DFT results

ordered Na$_{0.5}$Li$_{0.5}$MgBN$_2$ (No. 21) | r²SCAN | mean electron effective mass: 0.46 m_e
Sc$_4$ZrC$_4$ (No. 87) | SevenNet-0 (machine-learned potential) | lowest optical phonon at the zone centre (negative if imaginary): 136.4 cm⁻¹
In6P4SbAs (Cm), -3% biaxial strain in the (010) plane | SevenNet-0 (machine-learned potential) | volume: 27.6 Å³/atom
γ-N, external pressure of 2 GPa | CHGNet 0.3.0+D3(BJ) (machine-learned potential) | volume: 15.9 Å³/atom
ordered Mg$_{0.25}$Cd$_{0.75}$Te (No. 156), uniaxially strained by -1% along [1-100] | r²SCAN | volume: 34.8 Å³/atom
ThCdNAs (No. 166), uniaxially strained by -0.75% along [11-20] | r²SCAN | energy relative to the unstrained cell: 0.459 meV/atom | uniaxial stress, positive in tension: -0.943 GPa
B1 ZnO, uniaxially strained by -1.5% along [111] | r²SCAN | lowest optical phonon at the zone centre (negative if imaginary): 243.3 cm⁻¹ | mean electronic relative permittivity: 4.752 | long-wavelength refractive index (mean over directions): 2.180 | birefringence (extraordinary less ordinary index): -0.015; vs expt.: unstrained ZnO (wurtzite, P63mc): electronic permittivity 3.72 (low temperature); unstrained ZnO (zincite, P63mc): refractive index 2.013 (at 589 nm), size of the birefringence 0.016 (at 589 nm, natural crystal, 99.63% ZnO)
Rb4ClBr3 (Pm-3m) | GGA-PBEsol | calculated band gap: 4.35 eV
Mg$_3$V$_2$O$_8$ (No. 64), ε$_{biax}$ = -1% in the (001) plane | r²SCAN (remark: without LO-TO splitting) | highest zone-center phonon frequency: 934 cm-1
ordered Cd$_{0.6}$Zn$_{0.4}$Se$_{0.4}$Te$_{0.6}$ (No. 44), +2% equibiaxial strain in (010), other strain components zero | PET-OMat-S (machine-learned potential) | energy relative to the unstrained cell: 7.012 meV/atom | mean in-plane stress, positive in tension: 1.747 GPa
Zr2VB4 (Immm), on the lattice of Ta2VB4 | SOGGA | density of states within about 0.2 eV of the Fermi level: 0.354 states/eV per atom
HfO2 (P42/nmc), -2.4% biaxial strain in the (100) plane | rev-vdW-DF2 | calculated smallest direct gap: 4.557 eV; vs expt.: unstrained HfO2 (phase not stated): smallest direct gap 5.9 eV
CrB-type YSi (Cmcm) | HSE06 | density of states within about 0.2 eV of the Fermi level: 0.426 states/eV per atom | mean Fermi velocity: 5.222 10⁵ m/s
ordered AlP$_{0.5}$As$_{0.25}$Sb$_{0.25}$ (No. 160), external pressure of 2 GPa | r²SCAN | volume: 22.6 Å³/atom
ordered In$_{0.4}$Al$_{0.6}$Sb (No. 119) | revPBE0 | calculated band gap: 1.96 eV
Ga$_2$Se$_5$ (No. 87) | SCAN+rVV10 | formation energy: -0.41 eV/atom
CsVTe$_3$ (No. 20) | PET-OMat-S (machine-learned potential) | bulk modulus: 13 GPa
KPt$_2$As$_2$ (No. 139) | r²SCAN | formation energy: -0.48 eV/atom
AgInS2 (P3m1), on the lattice of AgInSe2 | HSE06 (remark: doubtful: a control may not isolate what it is meant to, or may not be quite as described) | density of states within about 0.2 eV of the Fermi level: 0.104 states/eV per atom
SnZnSe$_2$ (No. 160) | vdW-DF2 | hole mass (harmonic mean over directions): 0.545 m_e | shear modulus (Hill average): 9.43 GPa | Young's modulus (Hill average): 24.44 GPa | elastic constant C11: 57.29 GPa | elastic constant C12: 20.03 GPa
GaAlNP (No. 156), uniaxially strained by +1.5% along [0001] | r²SCAN | energy relative to the unstrained cell: 2.523 meV/atom | uniaxial stress, positive in tension: 3.641 GPa
Ga4TeSe2S (Pm) | rVV10 | hole mass (harmonic mean over directions): 0.157 m_e | shear modulus (Hill average): 16.08 GPa | Young's modulus (Hill average): 40.69 GPa | Poisson's ratio (Hill average): 0.266
Mo$_2$Ag$_2$Cu (No. 107), uniaxial [001] strain of +2.4%, laterally clamped | LDA | density of states within about 0.2 eV of the Fermi level: 0.729 states/eV per atom
cotunnite (PbCl2) (Pnma), at 2 GPa | LDA | volume: 23.2 Å³/atom; vs expt.: PbCl2 (Pnma) at ambient pressure: volume 25.91 Å³/atom (diffraction)
ZnTa$_2$N$_4$ (No. 227) | GGA-PBEsol | volume: 11.7 Å³/atom
Rh$_4$TiAl$_5$ (No. 123) | r²SCAN | formation energy: -1.02 eV/atom
SrCaPt$_2$Ga (No. 44), ε$_{biax}$ = -0.5% in the (010) plane | optB88-vdW | density of states within about 0.2 eV of the Fermi level: 0.397 states/eV per atom
Ba$_2$H$_2$BrCl$_3$ (No. 6) | GGA-PBEsol (remark: doubtful) | mean electron effective mass: 0.61 m_e
In2Ga3N5 (Imm2) | GGA-PBEsol | formation energy: -0.30 eV/atom
O1-NiO2 (P-3m1), +1.2% shear strain between [1-100] and [0001] | HSE06+D3 | calculated band gap: 2.65 eV
FeCo$_2$PtN (No. 123) | SevenNet-0 (machine-learned potential) | lowest optical phonon at the zone centre (negative if imaginary): 90.52 cm⁻¹
BaScZn$_2$Ge$_2$ (No. 164) | rSCAN (remark: doubtful: it includes the strain energy of another functional's geometry) | formation energy: -0.56 eV/atom